Calculations on the copper cadmium indium selenide CuCd2InSe4 in I-42m, No. 121 with r²SCAN+rVV10 yield a calculated band gap of 0.29 eV. In the lab, CuCd2InSe4 (alloy, F-43m) shows a band gap of 1.05 eV.
Calculations on the potassium cadmium phosphide KCd4P3 in R-3m, No. 166 with a fit to the RPA's screening (on r²SCAN's bands) yield an inverse screening length of 1.20 Å⁻¹.
Calculations on alpha-spodumene (LiAlSi2O6) with r2SCAN yield a formation energy from the elements of -3.03 eV atom⁻¹. Experiment gives it a formation enthalpy of -729.2 kcal/mol (α-spodumene, 298 K).
With HSE06, we obtain for Bi2O2(TeO3) in Cmc2_1, No. 36 a calculated band gap of 2.50 eV. Measurements on Bi2O2(TeO3) (Aem2) find a band gap of 3.21 eV.
With PBEsol, Reuss's bound at 300 K, we obtain for the barium nickel germanide BaNi2Ge2 in Pnma, No. 62 a Reuss-averaged bulk modulus at 300 K (PBEsol) of 57.7 GPa.
With r2SCAN, we obtain for titanium disilicide (TiSi2) in I4/mmm, No. 139 a formation energy from the elements of -0.32 eV atom⁻¹. Measurements on TiSi2 (Fddd) find a formation enthalpy of -42.9 kcal/mol (298 K).
With r²SCAN+rVV10, we obtain for sodium fluoride (NaF) in Cmcm, No. 63 a density of 2.51 g/cm3, an energy above the convex hull of competing phases of 41 meV atom⁻¹ and a cohesive energy Ec of 3.95 eV atom⁻¹. In experiments on NaF (Fm-3m), the density is 2.79 g/cm³ (293 K) and the cohesive energy is 761 kJ/mol, or 3.94 eV per atom (heats of formation).
With r²SCAN, of the electrons alone, at long wavelengths, we obtain for K3TlF6 in Pn-3 an optical refractive index of 1.434 and a refractive index anisotropy (Δn) of 0.000.